Formula; Space group; System; Method; Remark; Result; observed
rock-salt VN; Fm-3m; -; GGA-PBEsol; doubtful; elastic constant C11 694.7 GPa; VN (Fm-3m): C11 = 533 GPa (film, line-focus acoustic microscopy)
BiSbSe3; Cm; -; HSE; doubtful: the step to a band edge, which was taken from another method's bands, may not hold here; theoretical smallest direct gap 0.641 eV; -
W2CoCu; P4/mmm; -; r²SCAN; -; "density of states within about 0.2 eV of the Fermi level 0.904 states/eV per atom; mean Fermi velocity 4.048 10⁵ m/s"; -
YI₃; -; 2D slab, using the SbI₃ cell parameters; PW91; without LO-TO splitting; highest zone-center phonon frequency 207 cm⁻¹; -